We ran r²SCAN on BC8 Si (uniaxially strained by -1.2% along [111]) (remark: without LO-TO splitting) and found that its top zone-centre optical mode is 461 cm^-1. As measured, unstrained Si (diamond, Fd-3m) has a highest zone-centre phonon of 15.56 THz (Raman spectroscopy). When HfZrCuZn (space group P4mm, tetragonal) is calculated with PET-OMat-S (machine-learned potential) (remark: without LO-TO splitting), the top zone-centre optical mode is 175 cm^-1. When NaZnSb (space group F4̄3m, cubic) is calculated with BEEF-vdW (remark: without LO-TO splitting), the top zone-centre optical mode is 203 cm^-1. We ran rVV10 on 3R-NbSe₂ (space group R3m, rhombohedral) (remark: without LO-TO splitting) and found that its top zone-centre optical mode is 266 cm^-1. We ran PET-OMAD-S (machine-learned potential) on MgSc₂Sn (space group P4/mmm, tetragonal) (remark: without LO-TO splitting) and found that its top zone-centre optical mode is 261 cm^-1. We ran PET-OMAD-S (machine-learned potential) on SrLaAu2P2 (space group P-3m1) (-1.2% uniaxial strain along [11-20]) (remark: without LO-TO splitting) and found that its top zone-centre optical mode is 266 cm^-1. We ran PET-OMat-S (machine-learned potential) on Co₂NiAl₃ (space group C2/m, monoclinic) (-3% biaxial strain parallel to (001)) (remark: without LO-TO splitting) and found that its top zone-centre optical mode is 423 cm^-1. When YRhNi (space group Imma, orthorhombic) is calculated with GGA-PBEsol (remark: without LO-TO splitting), the top zone-centre optical mode is 279 cm^-1. We ran r²SCAN on GeNb3C3Sn (space group R3m) (remark: without LO-TO splitting) and found that its top zone-centre optical mode is 623 cm^-1. When fluorite-type CrO₂ is calculated with r²SCAN (remark: without LO-TO splitting), the top zone-centre optical mode is 630 cm^-1. As measured, CrO2 (P42/mnm) has a highest zone-centre phonon of 682 cm⁻¹ (polarized Raman spectroscopy). We ran GGA-PBEsol on Cd₂MgSTe₂ (space group Cm, monoclinic) (remark: without LO-TO splitting) and found that its top zone-centre optical mode is 334 cm^-1. When rhombohedral Sb (space group R3̄m, rhombohedral) (+3% biaxial strain parallel to (101̄0)) is calculated with PET-OMAD-S (machine-learned potential) (remark: without LO-TO splitting), the top zone-centre optical mode is 141 cm^-1. Experiment gives unstrained Sb (rhombohedral beta-phase (grey arsenic type), R-3m) a highest zone-centre phonon of 149.2 cm⁻¹ (Raman spectroscopy). When PbGe3O8 (space group Cmmm) is calculated with r²SCAN (remark: without LO-TO splitting), the top zone-centre optical mode is 807 cm^-1. We ran GGA-PBEsol on Ag2ZnGeTe4 (space group I-4) (remark: without LO-TO splitting) and found that its top zone-centre optical mode is 212 cm^-1. We ran GGA-PBEsol on KAgZnSeS (space group P1̄, triclinic) (remark: doubtful: it relaxed to a cell whose proportions differ from the given one's by over 8%; without LO-TO splitting) and found that its top zone-centre optical mode is 327 cm^-1. When Ba2Nb2O7 (space group C2/m) (+3% uniaxial strain along [010], other dimensions held) is calculated with GGA-PBEsol (remark: without LO-TO splitting), the top zone-centre optical mode is 875 cm^-1. When Be3MgSeTe3 (space group R3m) (-0.8% uniaxial strain along [0001]) is calculated with PET-OMat-S (machine-learned potential) (remark: without LO-TO splitting), the top zone-centre optical mode is 533 cm^-1. When Ta₂Ti₂CN₃ (space group Pm, monoclinic) is calculated with MACE-MPA-0 (machine-learned potential) (remark: without LO-TO splitting), the top zone-centre optical mode is 564 cm^-1. When CrPdNi₄ (space group F4̄3m, cubic) (using the WPdNi₄ cell parameters) is calculated with HSE (remark: without LO-TO splitting), the top zone-centre optical mode is 439 cm^-1. We ran PET-OMat-S (machine-learned potential) on cubic Laves phase TaCr₂ (+1.5% biaxial strain parallel to (111)) (remark: without LO-TO splitting) and found that its top zone-centre optical mode is 392 cm^-1. We ran rev-vdW-DF2 on BiSCl (space group P63mc) (remark: without LO-TO splitting) and found that its top zone-centre optical mode is 265 cm^-1. When IrBiTe (space group Pca2₁, orthorhombic) is calculated with r²SCAN (remark: without LO-TO splitting), the top zone-centre optical mode is 188 cm^-1. When Sc₃Ni₂Zn (space group P4/mmm, tetragonal) is calculated with r²SCAN (remark: without LO-TO splitting), the top zone-centre optical mode is 269 cm^-1. We ran PET-MAD-S 1.6 (machine-learned potential) on BaAg₃Si (space group R3m, rhombohedral) (remark: without LO-TO splitting) and found that its top zone-centre optical mode is 287 cm^-1. When inverse Heusler Mn2RuSn (space group F-43m) is calculated with r²SCAN (remark: without LO-TO splitting), the top zone-centre optical mode is 238 cm^-1. We ran GGA-PBEsol on La₃CuSnSe₇ (space group P6₃, hexagonal) (remark: without LO-TO splitting) and found that its top zone-centre optical mode is 256 cm^-1. When RbCO₃ (space group R3̄c, rhombohedral) is calculated with HSE (remark: without LO-TO splitting), the top zone-centre optical mode is 1460 cm^-1. We ran vdW-DF2 on BAl₄As₄Sb (space group I4̄m2, tetragonal) (strained +4.5% in shear between [100] and [001]) (remark: without LO-TO splitting) and found that its top zone-centre optical mode is 521 cm^-1. When ZrSiC₂ (space group P6₃mc, hexagonal) is calculated with GGA-PBEsol (remark: without LO-TO splitting), the top zone-centre optical mode is 823 cm^-1. When Cu₂CdVS₂Se₂ (space group Fmm2, orthorhombic) is calculated with GGA-PBEsol (remark: without LO-TO splitting), the top zone-centre optical mode is 408 cm^-1. When TiNbN₂ (space group Pmma, orthorhombic) is calculated with HSE (remark: without LO-TO splitting), the top zone-centre optical mode is 720 cm^-1. When In₆TeS₁₂ (space group R3̄, rhombohedral) is calculated with GGA-PBEsol (remark: without LO-TO splitting), the top zone-centre optical mode is 302 cm^-1.